compound & symmetry & system & functional & remark & result & experiment \\
\hline
CaSc₂Te₄ & I422, No. 97 & - & DFT-PBEsol & - & E_f -1.1 eV/atom & - \\
HfZr2S2Te3Se & P1 & Cm order with 31% unlike pairs & r2SCAN+D3(BJ) & - & mean atomic volume 28 Å^3/atom & - \\
Hf₂S₈SnZr & P2, No. 3 & - & GW (G0W0 from PBEsol) & - & computed energy gap 1.0 eV & - \\
tetragonal copper nitroprusside (C₅CuFeN₆O) & - & +1.6% biaxial strain in the (110) plane & DFT-r2SCAN & - & lattice strain perpendicular to the (110) planes -0.456 % & - \\
FeRe₅ & Cmmm, No. 65 & on the lattice of Mn5Fe & PBEsol+DMFT & doubtful: a control may not isolate what it is meant to, or may not be quite as described & largest local d moment surviving at long times in the paramagnet 0.467 μB & - \\
InRu₂Ta & Fm3̄m, No. 225 & - & MACE-MPA-0 (machine-learned potential) & - & mean atomic volume 16 Å^3/atom & - \\
Ba₄MgO₅ & I4/m, No. 87 & - & MACE-MPA-0 (machine-learned potential) & - & lowest q = 0 optical phonon frequency ν_opt (minus sign if imaginary) -234.3 cm⁻¹ & - \\
CoPd₂Zn & P4mm, No. 99 & - & DFT-PBEsol & - & mean atomic volume 13 Å^3/atom & - \\
PbPtTi & F4̄3m, No. 216 & - & DFT (LDA) & - & incompressibility 147 GPa & - \\
F₆HPd & C2/m, No. 12 & - & optB88-vdW & - & E_f -1.3 eV/atom & - \\
Al₂InN₆Sc₃ & Amm2, No. 38 & -2.4% uniaxial strain along [010] & DFT-HSE06 & - & mean atomic volume 11 Å^3/atom & - \\
In₂La & P6/mmm, No. 191 & on the lattice of GdIn2 & SCAN+rVV10 & - & density of states within about 0.2 eV of the Fermi energy 0.574 states/eV per atom; average Fermi velocity 4.938 10⁵ m/s & - \\
Cl₃KNi & Pm3̄m, No. 221 & on the lattice of KHgCl3 & DFT-PBEsol & - & incompressibility 6 GPa & - \\
HgCd3Se2Te2 & P3m1 & - & r2SCANh & - & computed energy gap 0.6 eV & - \\
F₆GaTl & R3̄, No. 148 & -1.5% biaxial strain in the (0001) plane & DFT-HSE06 & - & computed energy gap 5.0 eV & - \\
Rb2PbHfSe4 & P1 & - & DFT-r2SCAN & doubtful & electron band mass 0.66 m_e & - \\
V2MoGe & Ama2 & - & DFT (LDA) & doubtful: it includes the strain energy of another functional's geometry & E_f -0.4 eV/atom & - \\
Cl₅CsNiRb & Imm2, No. 44 & - & DFT-HSE06 & - & mean atomic volume 33 Å^3/atom & - \\
CCuN₂ & R3̄m, No. 166 & -4.5% uniaxial strain along [0001] & DFT-r2SCAN & - & mean atomic volume 10 Å^3/atom & unstrained CCuN2 (Cmcm): volume 10.86 Å³/atom (diffraction) \\
Cd6Se5Te & P-3m1 & - & PET-MAD-S 1.6 (machine-learned potential) & - & mean atomic volume 24 Å^3/atom & - \\
TiMo3Se5Te3 & Cm & - & OFR2 & - & density of states within about 0.4 eV of the Fermi energy 0.388 states/eV per atom & - \\
AgCuGa₂O₄ & P6̄m2, No. 187 & - & MACE-MPA-0 (machine-learned potential) & - & Hill-averaged shear modulus GH 52.51 GPa; E_VRH 139.3 GPa; elastic stiffness coefficient c11 203.9 GPa; elastic stiffness coefficient c12 75.05 GPa; elastic stiffness coefficient c13 74.80 GPa; elastic stiffness coefficient c33 394.6 GPa & - \\
ZrMo2O8 & C2/m & +1.6% uniaxial strain along [001], other dimensions held & DFT-r2SCAN & - & harmonic mean of the directional hole effective masses 2.269 m_e & - \\
AlC₂Fe₆Sn & Fm3̄m, No. 225 & - & DFT-r2SCAN & - & E_f 0.1 eV/atom & - \\
La₂RbSe₄Tl & P6̄m2, No. 187 & - & WC & doubtful: it includes the strain energy of another functional's geometry & E_f -1.7 eV/atom & - \\
IrLaSe₂Sm₅ & Amm2, No. 38 & - & MACE-MPA-0 (machine-learned potential) & - & mean atomic volume 27 Å^3/atom & - \\
C₈H₈O₂S₂ & P1̄, No. 2 & - & DFT-r2SCAN & doubtful & harmonic mean of the directional hole effective masses 3.243 m_e & - \\
FePt₈ & I4/mmm, No. 139 & - & DFT-r2SCAN & - & E_f -0.2 eV/atom & - \\
MnNb₄Ru & Pmma, No. 51 & - & MACE-MPA-0 (machine-learned potential) & - & Hill-averaged shear modulus GH 65.02 GPa; E_VRH 177.3 GPa; highest zone-center phonon frequency of the computed cell 261.4 cm⁻¹; energy per atom referenced to the Pmmn atomic arrangement 8.370 meV per atom; Poisson's ratio (Voigt–Reuss–Hill average) 0.363; vL (polycrystal) 5.802 km/s & - \\
HfO₈Sn₃ & P2, No. 3 & - & DFT-r2SCAN & - & mean atomic volume 12 Å^3/atom & - \\
Co₂Si₂U & Fmmm, No. 69 & +1% biaxial strain in the (001) plane & MACE-MPA-0 (machine-learned potential) & - & mean atomic volume 15 Å^3/atom & - \\
BrPdS & C2/m, No. 12 & -1.5% biaxial strain in the (001) plane & r2SCAN+rVV10 & - & cell parameter a 12.72 Å; unit-cell edge length b 3.385 Å; lattice parameter c 7.088 Å; crystal density 5.375 g/cm3; nearest-neighbor distance averaged over all atoms 2.290 Å; shortest Br–X distance (X in the first shell) 2.502 Å & - \\